Computed values

Calculations on Ir3CaSrO8 (R3m) with SevenNet-0 (machine-learned potential) yield a bulk modulus B0 of 100 GPa.
Calculations on ZnGeN2 (zinc germanium dinitride) (R3m) with SevenNet-l3i5+D3(BJ) (machine-learned potential) yield a V/N of 11.7 Å³ per atom. In experiments on ZnGeN2 (Pna21), the volume is 11.40 Å³/atom (diffraction).
With PBEsol, we obtain for Zn2CdMgO4 (Amm2) an a-axis lattice constant of 3.316 Å, a lattice parameter b of 7.836 Å, a c of 8.250 Å, a volumetric mass density of 5.136 g/cc, a mean nearest-neighbour distance of 1.986 Å and a closest atom–atom distance of 1.962 Å.
With PBEsol, we obtain for A-type scandium sesquioxide a formation energy of -3.53 eV/atom. Experimentally, Sc2O3 (C-type, Ia-3) has a formation enthalpy of -1906 kJ/mol.
With PBEsol, we obtain for the (110) facet of PtIrGeSi (Pmc21) (9.3-Å-thick slab) a density of states within about 0.2 eV of the Fermi energy of 0.454 states/eV per atom.
Calculations on Al2BiLuO6 (R3) with r2SCAN yield a computed E_gap of 3.51 eV.
With PW91, we obtain for the (110) surface of GeSiO4 (C2221) (10.2 Å film) an IP of 8.40 eV.
With PBEsol, we obtain for the (110) facet of HgTe (mercury(II) telluride) (F-43m) (9.2-Å-thick slab) a surface formation energy of 0.18 J/m2.